DFT results

- trigonal In2GaAsSb2 (space group #156): r²SCAN atomic volume 30.9 Å^3/atom
- orthorhombic GeHf2O6 (space group #21): GGA-PBEsol atomic volume 22.1 Å^3/atom
- orthorhombic palladium monosilicide: GGA-PBEsol atomic volume 14.5 Å^3/atom [experiment: volume 14.65 Å³/atom (diffraction)]
- hexagonal cadmium(II) telluride (space group #186): GGA-PBEsol atomic volume 33.9 Å^3/atom [experiment: CdTe (F-43m): volume 34.01 Å³/atom (diffraction)]
- orthorhombic Ta3SbO8F4 (space group #69): GGA-PBEsol atomic volume 14.9 Å^3/atom
- monoclinic InGa2P3 (space group #8): DFT-LDA atomic volume 21.6 Å^3/atom
- tetragonal Re2B (space group #140): DFT-LDA atomic volume 11.2 Å^3/atom
- CsK2RbI2Br2 (space group I-4m2): PET-OMat-S+D3(BJ) (machine-learned potential) atomic volume 45.0 Å^3/atom